Simulation summary

When rhombohedral PbP in R-3m is calculated with r²SCAN+D3(BJ), the mean density of states in a window of roughly ±0.2 eV centred on E_F is 0.227 states/eV per atom and the average v_F is 7.185 10⁵ m/s. We ran BLYP on tetragonal AlMo4Ti5 in P4/mmm and found that its mean density of states in a window of roughly ±0.2 eV centred on E_F is 1.332 states/eV per atom. When YAg2Ga2 in I4/mmm (at 10 GPa) is calculated with WC, the mean density of states in a window of roughly ±0.2 eV centred on E_F is 0.514 states/eV per atom. We ran DFT (PBEsol) on L12 GaFe3 in Pm-3m (ε_[111] = -1.5%, uniaxial) and found that its mean density of states in a window of roughly ±0.2 eV centred on E_F is 0.567 states/eV per atom, its average v_F is 2.656 10⁵ m/s, its spin polarisation near the Fermi level is -1.04 %, its largest local spin magnetic moment μ_spin is 2.292 Bohr magnetons, its E_strain is 2.909 meV per atom and its σ_uniaxial (tensile > 0) is -5.023 GPa. When unstrained GaFe3 (Fm-3m) is measured, the ordered moment is 1.7 μB (for Fe). We ran DFT (PBEsol) on tetragonal Ga3Ni4MgCa2 in P-4m2 and found that its mean density of states in a window of roughly ±0.2 eV centred on E_F is 0.661 states/eV per atom. When In3Sc2P5 in R-3m is calculated with DFT-LDA, the mean density of states in a window of roughly ±0.2 eV centred on E_F is 0.242 states/eV per atom. When rhombohedral Pd3Si4 in R-3m (+2.4% biaxial strain parallel to (0001), zero out-of-plane strain) is calculated with DFT (PBEsol), the mean density of states in a window of roughly ±0.2 eV centred on E_F is 0.337 states/eV per atom, the E_strain is 17.46 meV per atom and the half-trace of the in-plane stress tensor (compression negative) is 7.109 GPa. When rhombohedral CaNS3 in R-3 is calculated with rev-vdW-DF2, the mean density of states in a window of roughly ±0.2 eV centred on E_F is 0.167 states/eV per atom. When tetragonal NiTa3W2 in P4/mmm (+6.75% shear deformation between [001] and [100]) is calculated with DFT (r2SCAN), the mean density of states in a window of roughly ±0.2 eV centred on E_F is 0.880 states/eV per atom, the E_strain is 16.27 meV per atom and the τ is 4.957 GPa. We ran hybrid DFT (HSE06) on cubic CuSi2 in Fm-3m and found that its mean density of states in a window of roughly ±0.2 eV centred on E_F is 0.299 states/eV per atom and its average v_F is 12.90 10⁵ m/s. We ran DFT (PBEsol) on cubic CoTa7 in Im-3m and found that its mean density of states in a window of roughly ±0.2 eV centred on E_F is 1.065 states/eV per atom, its Voigt–Reuss–Hill shear modulus is 47.17 GPa, its VRH Young's modulus is 131.7 GPa, its elastic stiffness constant C11 is 293.5 GPa, its elastic stiffness constant C12 is 170.3 GPa and its elastic stiffness constant C44 is 39.41 GPa. When rhombohedral FeMn3Hf2 in R-3m is calculated with DFT (PBEsol), the mean density of states in a window of roughly ±0.2 eV centred on E_F is 0.955 states/eV per atom, the spin polarisation near the Fermi level is 7.02 % and the largest local spin magnetic moment μ_spin is 1.465 Bohr magnetons.